{"formula": "CsNbB2O6", "sg": "#31", "experiment": "a = 7.527, b = 3.988, c = 9.717 Å (diffraction, on the paper's own axes)", "xc": "r2SCAN", "lattice parameter a [Å]": 7.577, "b [Å]": 3.998, "c-axis length [Å]": 9.762}
{"formula": "MoI2 (molybdenum diiodide)", "sg": "#64", "experiment": "a = 15.803, b = 12.562, c = 12.562 Å (diffraction, on the paper's own axes)", "xc": "BLYP", "remark": "it relaxed far from the starting structure", "lattice parameter a [Å]": 19.203, "b [Å]": 13.330, "c-axis length [Å]": 13.328}
{"formula": "CrC6O6 (hexacarbonylchromium)", "sg": "#62", "experiment": "a = 11.474, b = 10.894, c = 6.189 Å (11 K, diffraction, on the paper's own axes)", "xc": "rVV10", "lattice parameter a [Å]": 11.404, "b [Å]": 10.860, "c-axis length [Å]": 6.156}
{"formula": "rocksalt cerium monosulfide", "experiment": "a = 5.78 Å (NaCl type)", "xc": "r²SCAN+D3", "lattice parameter a [Å]": 5.775}
{"formula": "A15 Zr3Au", "experiment": "a = 5.482 Å (A15)", "xc": "optB88-vdW", "lattice parameter a [Å]": 5.506}
{"formula": "tetragonal Mn2B", "sg": "I4/mcm", "experiment": "a = 5.148, c = 4.208 Å (CuAl2 type, X-ray diffraction)", "xc": "r2SCAN", "lattice parameter a [Å]": 5.106}
{"formula": "parascandolaite (potassium magnesium trifluoride)", "experiment": "a = 4.01 Å (perovskite, cubic or pseudocubic cell)", "xc": "r2SCAN", "lattice parameter a [Å]": 3.972}
{"formula": "AlB2-type scandium diboride", "sg": "#191", "experiment": "a = 3.148, c = 3.515 Å (295 K, quoted from earlier work)", "xc": "BLYP", "lattice parameter a [Å]": 3.155, "c-axis length [Å]": 3.577}
{"formula": "CsInCl3", "sg": "#87", "xc": "HSE06", "lattice parameter a [Å]": 17.290, "c-axis length [Å]": 11.178}
{"formula": "TiOBr (titanium oxybromide)", "sg": "#59", "experiment": "a = 3.485 Å (short in-plane axis, on the paper's own axes)", "xc": "LAK", "lattice parameter a [Å]": 3.570, "b [Å]": 3.781, "c-axis length [Å]": 8.623}
{"formula": "LiEuPSe4", "sg": "Ama2", "experiment": "a = 10.559, b = 10.415, c = 6.492 Å (crystal structure refinement, on the paper's own axes)", "xc": "r2SCAN", "lattice parameter a [Å]": 9.807, "b [Å]": 9.915, "c-axis length [Å]": 7.470}
{"formula": "AgNbO3", "sg": "Pbcm", "experiment": "a = 5.547, b = 5.604, c = 15.642 Å (polycrystal, 295 K, on the paper's own axes)", "xc": "vdW-DF-cx", "lattice parameter a [Å]": 5.540, "b [Å]": 5.611, "c-axis length [Å]": 15.563}
{"formula": "Cd4As2I3", "sg": "#205", "experiment": "a = 12.993 Å (diffraction)", "xc": "revPBE", "lattice parameter a [Å]": 13.497}
{"formula": "NaIn(TeO3)2", "sg": "#61", "experiment": "a = 8.265, b = 13.568, c = 10.673 Å (298 K, diffraction, on the paper's own axes)", "xc": "PBE", "lattice parameter a [Å]": 8.409, "b [Å]": 13.882, "c-axis length [Å]": 10.818}
{"formula": "jadarite (NaLiHSiB3O8)", "xc": "vdW-DF3-opt2", "lattice parameter a [Å]": 6.734, "b [Å]": 13.844, "c-axis length [Å]": 7.657, "angle β between lattice vectors a and c [°]": 124.07}
{"formula": "SrSn2Se4", "sg": "Fdd2", "experiment": "a = 21.892, b = 21.893, c = 13.547 Å (293 K, diffraction, on the paper's own axes)", "xc": "HSE06", "remark": "it relaxed far from the starting structure", "lattice parameter a [Å]": 21.435, "b [Å]": 21.312, "c-axis length [Å]": 15.430}
{"formula": "β-silver(I) iodide", "experiment": "a = 4.592, c = 7.512 Å (β, wurtzite, 300 K)", "xc": "rev-vdW-DF2", "lattice parameter a [Å]": 4.617, "c-axis length [Å]": 7.590}
{"formula": "BiCdO2Cl", "sg": "#11", "experiment": "a = 7.588, b = 4.14, c = 6.059 Å (293 K, powder X-ray diffraction, on the paper's own axes)", "xc": "r²SCAN+rVV10", "lattice parameter a [Å]": 6.035, "b [Å]": 4.132, "c-axis length [Å]": 7.586, "angle β between lattice vectors a and c [°]": 101.66}
{"formula": "quartz-type germania", "experiment": "a = 4.99, c = 5.65 Å (α, quartz type (C8))", "xc": "HSEsol", "lattice parameter a [Å]": 4.997, "c-axis length [Å]": 5.641}
{"formula": "CsVO3 (caesium metavanadate)", "sg": "#57", "experiment": "a = 5.393, b = 12.249, c = 5.786 Å (diffraction, on the paper's own axes)", "xc": "vdW-DF3-opt2", "lattice parameter a [Å]": 5.388, "b [Å]": 12.116, "c-axis length [Å]": 5.787}
{"formula": "Li2PbGeS4", "sg": "I-42m", "experiment": "a = 6.522, c = 7.76 Å (tetragonal, 173 K)", "xc": "AM05", "lattice parameter a [Å]": 6.518, "c-axis length [Å]": 7.751}
{"formula": "NaGe3P3", "sg": "#26", "experiment": "a = 3.628, b = 8.407, c = 10.332 Å (93 K, diffraction, on the paper's own axes)", "xc": "r2SCAN", "lattice parameter a [Å]": 3.633, "b [Å]": 8.423, "c-axis length [Å]": 10.448}
{"formula": "Li2MoO3(TeO3)", "sg": "#14", "xc": "BEEF-vdW", "lattice parameter a [Å]": 5.435, "b [Å]": 13.471, "c-axis length [Å]": 8.556, "angle β between lattice vectors a and c [°]": 124.40}
{"formula": "rocksalt potassium hydride", "experiment": "a = 5.7 Å (B1)", "xc": "revTPSS", "lattice parameter a [Å]": 5.664}